compound	symmetry	system	functional	remark	result	observed
K2IrO4	C2/m	-	HSE	-	largest spin moment on one atom 0.434 μB	-
Bi2Ge3O9	P63/m	rhenium at the bismuth position (Re_Bi), on 1 of 4 sublattice sites	GGA-PBEsol	doubtful: two programs disagree under PBEsol	largest spin moment on one atom 1.139 μB	-
Ag2Cr3TaS8	R-3m	-	HISS	-	largest spin moment on one atom 2.975 μB	-
BaCuO6I	P312	-	optB88-vdW	-	largest spin moment on one atom 0.865 μB	-
PaCl4	-	(001) film, about 8 Å thick	HISS	-	largest spin moment on one atom 0.914 μB	-
Mg3Tb	Fm-3m	-	OFR2	-	largest spin moment on one atom 5.572 μB	-
RbCo2Se2	I4/mmm	(101) surface, 7.4 Å thick layer	HISS	-	largest spin moment on one atom 2.325 μB	-
Rb2P2MnS6	P21/c	(010) surface, 12.2 Å thick layer	r²SCAN	-	largest spin moment on one atom 4.496 μB	-
Eu2H3Br	P-3m1	(11-20) surface, 4.0 Å thick layer	GGA-PBEsol	-	largest spin moment on one atom 6.646 μB	-
Mg16PSe15	Imm2	-	GGA-PBEsol	-	largest spin moment on one atom 0.438 μB	-
CoRhF6	R-3	(11-20) surface, 9.9 Å thick layer	HSE	-	largest spin moment on one atom 3.273 μB	-
Cr2S3Se	P3m1	neutral Se vacancy, 24-atom cell	r²SCAN+rVV10	doubtful	largest spin moment on one atom 2.078 μB	-
TlCrVI6	P312	(11-20) surface, 7.1 Å thick layer	HISS	-	largest spin moment on one atom 3.735 μB	-
KCrO2	P63/mmc	(11-20) surface, 6.1 Å film	r²SCAN+rVV10	not the ground state	largest spin moment on one atom 2.582 μB	-
FeMn2S4	Cm	-	HSE	-	largest spin moment on one atom 4.042 μB	-
CuGeO3	C2/m	2D sheet, layer count 2	r²SCAN	not the ground state	largest spin moment on one atom 0.695 μB	-
VSi2O6	C2/c	(001) surface, 10.0 Å thick layer	HSE	-	largest spin moment on one atom 1.476 μB	-
Ba2CoB2O6	C2/m	-	GGA-PBEsol	not the ground state	largest spin moment on one atom 2.548 μB	-
Cs2LiMnO4	Cmc21	-	r²SCAN+rVV10	-	largest spin moment on one atom 1.532 μB	-
Cr2GaN	R3m	-	GGA-PBEsol	doubtful: differences from other cells or methods may come from unequal k-meshes, smearings or other settings	largest spin moment on one atom 0.260 μB	Cr2GaN (P63/mmc): ordered moment 1.56 μB (for Cr, 6 K, neutron powder diffraction)
ErSCl	Pmmn	-	PBEsol+SOC	-	largest spin moment on one atom 2.604 μB; largest orbital moment on one atom, in size 3.257 μB	-
AgCrTiS4	I212121	-	mBEEF	-	largest spin moment on one atom 3.058 μB	-
β-YF3-type GdF3	-	-	GGA-PBEsol	-	largest spin moment on one atom 6.899 μB	-
SrRuIrO6	P312	-	SCAN+rVV10	doubtful	largest spin moment on one atom 1.643 μB	-